First-principles data

According to GGA-PBE, rhombohedral Ga₅Ni₉Y₄ (No. 166) has a formation enthalpy of -0.6 eV atom⁻¹.
According to PET-OMat-S (machine-learned potential), cubic double perovskite strontium nickel molybdate (-1% equibiaxial strain in (001)) has a total energy per atom referenced to zero strain of 2.037 meV/atom and an average in-plane normal stress (+ tensile, − compressive) of -2.596 GPa.
According to LDA, B2 TaRu has a formation enthalpy of -0.2 eV atom⁻¹.
According to GGA-PBEsol, MnP-type NiSi (Pnma) (-1.2% biaxial strain in the (001) plane) has a N(E) within ~0.2 eV of E_F of 0.275 states/eV per atom, a total energy per atom referenced to zero strain of 3.636 meV/atom and an average in-plane normal stress (+ tensile, − compressive) of -3.987 GPa.
According to GGA-PBEsol, tetragonal Al₂PAs (No. 115) (ε_[110] = +1%, uniaxial) has a mean lateral strain ε_lat of -0.335 %.
According to GGA-PBEsol, monoclinic Zn₅CdMg₂O₈ (No. 8) (+1% equibiaxial strain in (001)) has a V/N of 12 Å³/atom.
At the GGA-PBE level, cubic AlInSb₂ (No. 216) shows a hole conductivity effective mass (directional harmonic mean) of 0.111 m₀.
According to LDA, trigonal Mn₃HgTe₄ (No. 164) (alternating spin-up and spin-down (101̄0) planes) has a net magnetization of 0.0 μ_B/atom.
At the PBE0 level, tetragonal GeSi₄C₅ (No. 119) shows a calculated direct band gap of 3.177 eV.
At the GGA-PBE level, tetragonal VZrSi (No. 129) (under +1.5% shear between [001] and [100]) shows a calculated band-gap energy of 0.0 eV.
At the r²SCAN level, monoclinic Al₄N₃F₃ (No. 5) shows an electron effective mass of 0.38 m₀.
According to LDA, HfVTiO6 (P3m1) (at 10 GPa) has a N(E) within ~0.2 eV of E_F of 0.287 states/eV per atom, a DOS spin polarization near E_F of 100 % and a maximum atom-resolved spin moment of 0.968 Bohr magnetons.
At the r²SCAN level, trigonal In₃ScN₄ (No. 156) shows a calculated direct band gap of 0.887 eV.
At the GGA-PBEsol level, trigonal Sn₂CuAu (No. 164) (ε_[0001] = +2.4%, uniaxial) (remark: doubtful) shows a mean lateral strain ε_lat of -0.797 %.
At the LDA level, trigonal Ga₇InP₈ (No. 156) shows an electron effective mass of 0.18 m₀.
At the PET-OMat-S (machine-learned potential) level, orthorhombic InNiAu₂ (No. 47) shows a formation enthalpy of -0.1 eV atom⁻¹.
According to LDA, BiSbSe2Te (R3m) (-1.2% biaxial strain in the (0001) plane) has a calculated direct band gap of 0.223 eV. Experiment gives unstrained BiSbSe2Te (alloy, R-3m) a band gap of 0.16 eV (300 K, onset of infrared transmittance).
According to LDA, tetragonal Ga₃In₂As₅ (No. 119) (ε_[110] = +2.25%, uniaxial) (remark: without LO-TO splitting) has a maximum zone-center phonon frequency (no LO-TO splitting) of 264 cm-1. Experiment gives unstrained In0.4Ga0.6As (alloy, F-43m) a highest zone-centre phonon of 260 cm⁻¹ (far-infrared reflectivity).
At the GGA-PBE level, hexagonal NaK₅Se₃ (No. 189) shows an electron effective mass of 0.26 m₀.
According to r²SCAN, trigonal Cr₃Mo₄TiN₈ (No. 156) (-4.5% equibiaxial strain in (0001)) has a V/N of 9 Å³/atom.
At the r2SCAN+rVV10 level, rhombohedral BiSbTe₃ (No. 160) shows a V/N of 34 Å³/atom.
At the CHGNet 0.3.0 (machine-learned potential) level, tetragonal Cd₂TeSe (No. 115) (-3% equibiaxial strain in (001)) (remark: without LO-TO splitting) shows a maximum zone-center phonon frequency (no LO-TO splitting) of 139 cm-1.
According to PBE+D2, a nanosheet of GeSb₂Se₄ (remark: doubtful) has an EA of 5.5 eV.
According to SevenNet-0 (machine-learned potential), orthorhombic SnCsClI₂ (No. 47) (+1% equibiaxial strain in (001)) has a V/N of 45 Å³/atom.
At the PW91 level, PbTiCSn (P3m1) shows a formation enthalpy of 0.5 eV atom⁻¹.
At the GGA-PBEsol level, orthorhombic SnHf₃O₈ (No. 47) shows a formation enthalpy of -3.1 eV atom⁻¹.
At the GGA-PBEsol level, hexagonal CoTiSi (No. 189) (ε_[11̄00] = +2%, uniaxial) shows a lattice constant a of 6.041 Å, a lattice constant c of 3.651 Å, a density of 5.893 g cm⁻³, an average nearest-neighbour interatomic distance of 2.392 Å, a distance from silicon to the closest atom in its first coordination shell of 2.309 Å and a largest Si–ligand distance in the first coordination shell of 2.599 Å.
At the PBE+D3(BJ) level, trigonal Ga₃InSeS₃ (No. 156) (+0.8% equibiaxial strain in (0001)) shows a lattice constant a of 3.729 Å, a lattice constant c of 15.71 Å, a density of 4.383 g cm⁻³, an average nearest-neighbour interatomic distance of 2.433 Å, a distance from sulfur to the closest atom in its first coordination shell of 2.380 Å and a largest S–ligand distance in the first coordination shell of 2.501 Å.
According to GGA-PBEsol, rhombohedral ZnMgGe₂O₆ (No. 146) has a calculated band-gap energy of 2.1 eV.
According to GGA-PBE, rhombohedral SnSi₇C₈ (No. 160) (remark: without LO-TO splitting) has a maximum zone-center phonon frequency (no LO-TO splitting) of 923 cm-1.
At the r²SCAN level, LaAuIn (P-62m) shows a calculated band-gap energy of 0.0 eV.
At the r²SCAN level, ZnGaAlO4 (Imma) shows an elastic-constant Debye temperature T_D of 657.8 K.